Calculated properties

| crystal | space group | system | lab value | functional | remark | result |
|---|---|---|---|---|---|---|
| GeBiSbS4 | - | sheet, +0.8% biaxial strain in its plane | - | LDA | - | strain energy E_s 0.688 meV atom⁻¹; mean in-plane 2D stress (positive = tensile) 0.856 N/m |
| Ca₂CdGeO₅ | Pmm2, #25 | +4.5% shear strain between [100] and [001] | - | PBE | - | strain energy E_s 0.968 meV atom⁻¹; shearing stress 0.353 GPa |
| Co₂Ge₄PdPt | Pm, #6 | - | - | PET-OMat-S (machine-learned potential) | - | lowest q = 0 optical phonon frequency ν_opt (minus sign if imaginary) 75.96 cm^-1 |
| Hg₃O₈Zn₅ | Pm, #6 | - | - | PBE | - | atomic volume 14.3 Å³ per atom |
| ErMn2Ga2Al8 | Cmcm | - | - | PBE | - | atomic volume 15.9 Å³ per atom |
| scandium aluminate (ScAlO₃) | R3c, #161 | - | ScAlO3 (Pnma): volume 9.30 Å³/atom (283 K, diffraction) | PBEsol | - | atomic volume 9.8 Å³ per atom |
| Al₂Cu₂HfO₈Sn | Imm2, #44 | - | - | SevenNet-l3i5 (machine-learned potential) | - | heat of formation -1.99 eV atom⁻¹ |
| europium titanate (EuTiO₃) | Pm3̄m, #221 | +2.4% biaxial strain in the (110) plane | unstrained EuTiO3 (perovskite, slightly tetragonal at low temperature, I4/mcm): saturation moment per atom 1.346 μB (powder, SQUID magnetometry) | PBEsol | - | net magnetic moment μ 1.37 μ_B/atom |
| Pb4SnS4Se | R3m | - | - | SevenNet-l3i5 (machine-learned potential) | - | heat of formation -0.52 eV atom⁻¹ |
| CrN₂W | Pmm2, #25 | +1.5% shear strain between [010] and [001] | - | PBE | doubtful | DOS near E_F (about ±0.2 eV) 0.648 states/eV per atom; mean carrier speed at the Fermi energy 3.240 10⁵ m/s; strain energy E_s 1.491 meV atom⁻¹; shearing stress 3.409 GPa |
| BeCdHgTe₃ | P3m1, #156 | +0.75% uniaxial strain along [1-100] | - | RPBE | - | harmonic average of the effective mass of holes over crystal directions 0.160 m₀ |
| HfMnPb₂Si₂ | C2/m, #12 | - | - | PBE | - | DOS near E_F (about ±0.2 eV) 0.593 states/eV per atom; spin polarization near the Fermi level -29.77 %; maximum local spin moment 3.703 μB |